DFT results

r2SCAN predicts that InAl₃AsSb₃ (Cm, no. 8) (remark: without LO-TO splitting) has a highest zone-center phonon of 345 cm⁻¹.
HSE06@PBE gives elpasolite-type Rb₂NaAlF₆ a calculated smallest direct gap of 9.489 eV.
PBEsol predicts that Mn₂PdGe (P4/mmm, no. 123) has a lowest optical phonon at the zone centre (negative if imaginary) of 145.9 cm⁻¹.
HSE12s predicts that MoIr (Cmmm, no. 65) (remark: doubtful: it relaxed to a cell whose proportions differ from the given one's by over 8%) has a density of states within about 0.2 eV of the Fermi level of 0.576 states/eV per atom and a mean Fermi velocity of 4.916 10⁵ m/s.
r2SCAN+D3(BJ) predicts that CuCl₃ (C2/m, no. 12) has a volume of 21.7 Å³ per atom.
rVV10 predicts that Lu₅N₄ (R3̄m, no. 166) (remark: without LO-TO splitting) has a highest zone-center phonon of 525 cm⁻¹.
GLLB-SC gives wurtzite-stannite Cu₂CdSiSe₄ (sheared by +4.5% between the [100] and [001] axes) a calculated band gap of 1.48 eV.
r2SCAN gives Os₆AlSi (P4/mmm, no. 123) a density of states within about 0.2 eV of the Fermi level of 1.408 states/eV per atom.
SOGGA11 gives ordered Sn₀.₄Si₀.₆ (Imm2, no. 44) a calculated band gap of 0.00 eV.
r2SCAN+D3(BJ) predicts that Mg₂VI₆ (P3̄1m, no. 162) has a largest spin moment on one atom of 2.781 μB.
r2SCAN+rVV10 predicts that Cs₆H₄IBr (C2/m, no. 12) has a volume of 37.5 Å³ per atom.
LDA gives TaMo₂C (P6₃/mmc, no. 194) a density of states within about 0.2 eV of the Fermi level of 0.763 states/eV per atom.
HSE12s gives ordered Mg₀.₆Zn₀.₄Te (I4̄m2, no. 119) (+0.75% strain applied along the [001] axis) a calculated smallest direct gap of 2.663 eV.
TM gives InAuSb2 (Cmmm) a formation energy of -0.02 eV per atom.
HSE06 predicts that Pd3PtPb4 (Pm) has a formation energy of -0.40 eV per atom.
PBEsol gives GaBNAs (Pmc2₁, no. 26) a lowest optical phonon at the zone centre (negative if imaginary) of 91.83 cm⁻¹.
PET-OMat-S (machine-learned potential) gives NbCd₃ (Pm3̄m, no. 221) a volume of 20.1 Å³ per atom. Experiment gives it a volume of 18.72 Å³/atom (diffraction).
optB88-vdW predicts that InBr₃ (C2/m, no. 12) has a highest zone-centre vibration of the computed cell of 199.2 cm⁻¹.
HSE12 predicts that RbCuSe (P63/mmc) has a calculated band gap of 1.66 eV.
HSE06 predicts that La₄Pt₂Cu₃Ag₃ (Fmm2, no. 42) (remark: doubtful: it relaxed to a cell whose proportions differ from the given one's by over 8%) has a volume of 23.2 Å³ per atom.
r2SCAN+D3(BJ)-ATM predicts that InSiO₃ (P3̄1m, no. 162) has a formation energy of -2.16 eV per atom.
PBEsol gives CrB-type CaSi (Cmcm) (-2% uniaxial strain along [100]) a density of states within about 0.2 eV of the Fermi level of 0.483 states/eV per atom, a mean Fermi velocity of 3.874 10⁵ m/s, a Drude plasma energy (mean over directions) of 3.147 eV, a resistivity times mean free path, ρλ (mean over directions) of 23.43 10⁻¹⁶ Ω m², an energy relative to the unstrained cell of 2.345 meV/atom and a uniaxial stress, positive in tension of -1.658 GPa.
PBEsol gives MnP-type WP a lowest optical phonon at the zone centre (negative if imaginary) of 126.5 cm⁻¹.
TASK predicts that RbNaLi₂Te₂ (P4mm, no. 99) has an electron effective mass of 0.35 electron masses.
TPSS predicts that TaPt₂ (Immm, no. 71) (sheared by +1.2% between the [100] and [010] axes) has a calculated band gap of 0.00 eV.
r2SCAN predicts that ordered Ga₀.₃₇₅Al₀.₆₂₅N (P3m1, no. 156) (remark: without LO-TO splitting) has a highest zone-center phonon of 860 cm⁻¹.
PBEsol gives TiSi₂Se₆ (P3̄1m, no. 162) a density of states within about 0.2 eV of the Fermi level of 0.287 states/eV per atom, a shear modulus (Hill average) of 41.23 GPa, a Young's modulus (Hill average) of 106.7 GPa, an elastic constant C11 of 146.9 GPa, an elastic constant C12 of 60.15 GPa and an elastic constant C13 of 63.16 GPa.
HSE06 predicts that FeTaF₆ (Fm3̄m, no. 225) (-2% strain applied along the [001] axis) has a largest spin moment on one atom of 3.725 μB.
MACE-MPA-0 (machine-learned potential) predicts that Cs₂SrMnI₆ (Fm3̄m, no. 225) has a shear modulus (Hill average) of 8.72 GPa, a Young's modulus (Hill average) of 22.65 GPa, an elastic constant C11 of 33.30 GPa, an elastic constant C12 of 11.46 GPa, an elastic constant C44 of 7.50 GPa and a highest zone-centre vibration of the computed cell of 135.4 cm⁻¹.
AM05 gives BaYZn₂Ge₂ (P3̄m1, no. 164) (fixed BaCaZn₂Ge₂ cell) a density of states within about 0.2 eV of the Fermi level of 0.665 states/eV per atom.
r2SCAN+D4 predicts that SrO₂ (Cmcm, no. 63) (-3% strain applied along the [100] axis) has a volume of 17.0 Å³ per atom. In experiments on unstrained SrO2 (I4/mmm), the volume is 13.76 Å³/atom (diffraction).
SevenNet-l3i5 (machine-learned potential) predicts that RuAl5 (I4/mcm) has a shear modulus (Hill average) of 28.77 GPa, a Young's modulus (Hill average) of 79.07 GPa, an elastic constant C11 of 132.9 GPa, an elastic constant C12 of 89.68 GPa, an elastic constant C13 of 74.95 GPa and an elastic constant C33 of 208.2 GPa.